Calculated properties

| Formula | Space group | Method | PBEsol volume at room temperature including vibrational effects [Å^3/atom] | observed |
|---|---|---|---|---|
| delafossite copper gallium oxide | - | PBEsol, at 300 K with vibrations | 11.02 | volume 11.32 Å³/atom (diffraction) |
| Nd4Zn12PbSnGe4 | Pmm2 | PBEsol, at 300 K with vibrations | 19.39 | - |
| Co4Zn9 | I-43m | PBEsol, at 300 K with vibrations | 12.93 | - |